Computed values

Task: estimate the r2SCAN result for wakefieldite (YVO$_{4}$).
Answer: static relative permittivity 11.2
Measurements on it find a static permittivity of 9.9 (polycrystal, microwave dielectric measurement).

Q: What does r2SCAN give for the (101) facet of PdZnIn intermetallic (space group Pnma, no. 62)?
A: The work function is 4.10 eV.

Q: What does r2SCAN give for an interstitial Si atom in lead zirconium oxide (PbZrO$_{3}$) (space group Pbam, no. 55)?
A: The partial atomic volume of a single added Si atom is 25.3 Å³ and the net cell magnetic moment change ΔM for one added Si atom is 0.00 μ_B.

Task: estimate the HSE06 result for AgZn7Ni8O16 (space group R-3m).
Answer: theoretical band gap E$_{g}$ 0.00 eV

Q: What does G0W0 with spin-orbit coupling give for potassium zinc selenide (K$_{2}$Zn$_{2}$Se$_{3}$) (space group C2/c, no. 15)?
A: The theoretical band gap E$_{g}$ is 3.11 eV.

Task: estimate the r2SCAN, harmonic result for ZrNiCd intermetallic (space group Cmcm, no. 63).
Answer: lowest Γ-point optical phonon frequency (r2SCAN, negative if imaginary) 78 cm^-1, highest Γ-point phonon frequency without LO-TO splitting (r2SCAN) 246 cm^-1, lowest r2SCAN phonon frequency at zone-boundary points q = G/2 (negative if imaginary) -20 cm^-1, softest unstable phonon frequency calculated with the r2SCAN functional (negative, or 0 if there is none) -20 cm^-1 and highest phonon frequency calculated with r2SCAN 268 cm^-1

Task: estimate the a learned potential, harmonic, on a structure that the potential relaxed and DFT didn't result for Gd3Ni6Ga2 (space group Im-3m).
Answer: minimum optical mode frequency at Γ from a machine-learning force field (MLFF, imaginary modes negative) 36 cm^-1, MLIP highest zone-center phonon frequency without the non-analytical correction 257 cm^-1, lowest vibrational wavenumber among modes that double the unit cell (machine-learned force field, negative when imaginary) 49 cm^-1, wavenumber of the largest imaginary mode from a machine-learned force field (written as negative, 0 if absent) 0 cm^-1, upper limit of the phonon spectrum predicted by an ML potential 262 cm^-1 and average vibrational frequency calculated with a machine-learned force field 147 cm^-1

Task: estimate the r2SCAN+rVV10 result for inverse perovskite La$_{3}$InN.
Answer: surface energy of the most stable facet and termination 0.88 J/m² and work function of the most stable termination of the lowest-energy surface 2.94 eV

Q: What does the study of doping limits (r2SCAN+rVV10, against HSE06's band edges) give for magnesium cadmium telluride (MgCdTe$_{2}$) (space group P$\bar{4}$m2, no. 115)?
A: The n-type Fermi-level limit below E$_{C}$ is 0.04 eV and the p-type Fermi-level pinning energy above the valence-band maximum is 0.12 eV.

Q: What does r2SCAN give for A15 Nb$_{3}$Rh?
A: The bulk modulus is 214 GPa.

Q: What does DD-r2SCANH with spin-orbit coupling give for titanium tin oxide (Ti$_{2}$Sn$_{3}$O$_{10}$) (space group Cmm2, no. 35)?
A: The theoretical band gap E$_{g}$ is 4.21 eV.

Q: What does r2SCAN+rVV10 give for brookite TiO2 (space group Pbca)?
A: The theoretical minimum direct energy gap is 2.72 eV.
As measured, it has a band gap of 3.2 eV (brookite, direct).

Q: What does r2SCAN give for hexagonal YGaO3 (space group P63cm)?
A: The formation energy per atom is -2.99 eV atom⁻¹.

Q: What does r2SCAN give for Na4P2S6 (space group C2/m)?
A: The formation energy per atom is -1.02 eV atom⁻¹.

Q: What does r2SCAN with spin-orbit coupling give for InSb$_{3}$S$_{6}$ (space group Cmc2$_{1}$, no. 36)?
A: The spin splitting at the top of the valence band with the r2SCAN meta-GGA is 3 meV, the spin splitting at the bottom of the conduction band with the r2SCAN meta-GGA is 12 meV and the ΔE$_{valley}$ (VBM, r2SCAN) is 3 meV.

Q: What does r2SCAN give for Pt$_{3}$In$_{2}$ intermetallic (space group P6$_{3}$/mmc, no. 194)?
A: The density is 14.35 g/cm³, the E$_{compound}$ − E$_{competing}$ phases is -34 meV/atom, the crystal binding energy relative to isolated atoms is 4.95 eV atom⁻¹ and the DOS(E$_{F}$) is 0.14 per eV per atom.

Q: What does r2SCAN give for yttrium tungsten molybdenum oxide (Y$_{36}$W$_{5}$MoO$_{72}$) (space group P$\bar{1}$, no. 2)?
A: The density is 5.79 g/cm³, the E$_{compound}$ − E$_{competing}$ phases is 0 meV/atom and the crystal binding energy relative to isolated atoms is 7.11 eV atom⁻¹.

Task: estimate the the study of a defect in HSE06 (with r2SCAN's lattice and size correction) result for Cu on Ti's site in tetragonal BaTiO3 (space group P4mm).
Answer: HSE06-calculated depth ΔE of the deepest defect level from the closer of E$_{c}$ and E$_{v}$ 0.59 eV

Q: What does r2SCAN give for Ca₂AuN (space group Cmcm)?
A: The formation energy per atom is -0.92 eV atom⁻¹.

Task: estimate the r2SCAN result for copper vanadium oxide (Cu$_{2}$V$_{6}$O$_{15}$) (space group P$\bar{1}$, no. 2).
Answer: density 4.20 g/cm³, E$_{compound}$ − E$_{competing}$ phases -7 meV/atom, crystal binding energy relative to isolated atoms 5.70 eV atom⁻¹ and DOS(E$_{F}$) 0.16 per eV per atom

Task: estimate the HSE06 result for silver gallium titanium oxide (Ag$_{8}$Ga$_{7}$TiO$_{16}$) (space group R$\bar{3}$m, no. 166).
Answer: net magnetic moment μ 0.03 Bohr magnetons per atom

Q: What does r2SCAN+rVV10 give for iron cobalt germanide (Fe$_{6}$CoGe) (space group R$\bar{3}$m, no. 166)?
A: The volume per atom is 11.7 Å^3/atom.

Q: What does r2SCAN give for lanthanum palladium telluride (LaPd$_{3}$Te$_{4}$) (space group Pm$\bar{3}$n, no. 223)?
A: The net magnetic moment μ is 0.00 Bohr magnetons per atom.

Q: What does the study of doping limits (r2SCAN, against HSE06's band edges) give for Tl$_{2}$CdGeTe$_{4}$ (space group I$\bar{4}$2m, no. 121)?
A: The n-type Fermi-level limit below E$_{C}$ is 0.21 eV.

Task: estimate the r2SCAN result for Fe$_{4}$Ir intermetallic (space group R$\bar{3}$m, no. 166) (elements: metals).
Answer: formation energy E$_{f}$ of the most favorable swap defect between two different elements 0.11 eV

Q: What does an estimate of Ce³⁺'s light (r2SCAN+U ΔSCF and a learned potential's force constants) give for BaBPO$_{5}$ (space group P3$_{2}$21, no. 154)?
A: The estimated Stokes shift for trivalent cerium is 0.44 eV and the estimated FWHM of each of the two Ce³⁺ emission bands at 300 K is 267 meV.

Task: estimate the r2SCAN result for GdB2O4(OH) (space group P21/c).
Answer: maximum atomic magnetic moment μ$_{max}$ 6.85 μ_B, magnetisation μ$_{0M}$ 0.00 T and energy by which FM order is favored over the best competing order -1 meV per magnetic atom

Q: What does r2SCAN give for strontium scandium copper phosphide (Sr$_{17}$ScCu$_{18}$P$_{18}$) (space group P$\bar{3}$m1, no. 164) (remark: the magnetic order is undecided)?
A: The net magnetic moment μ is 0.01 Bohr magnetons per atom.

Task: estimate the r2SCAN+rVV10 result for MgTi4Co5 (space group P4/mmm).
Answer: formation energy per atom -0.32 eV atom⁻¹

Task: estimate the r2SCANh result for thallium gallium telluride (TlGaTe$_{2}$) (space group I4/mcm, no. 140).
Answer: theoretical band gap E$_{g}$ 1.27 eV
Measurements on it find a band gap of 1.2 eV (indirect).

Task: estimate the r2SCAN+rVV10 result for the (2-1-12) surface of BiCo2O6 (space group P-31m).
Answer: work function 6.60 eV

Task: estimate the a hydrogen-like model (on r2SCAN's band mass) result for a Ga-for-Ge substitution in SnGe$_{2}$Si (space group I$\bar{4}$2d, no. 122) (remark: a hydrogen-like estimate).
Answer: acceptor charge transition level referenced to the VBM 0.01 eV and energy separation between the deepest defect level and the nearest band edge 0.01 eV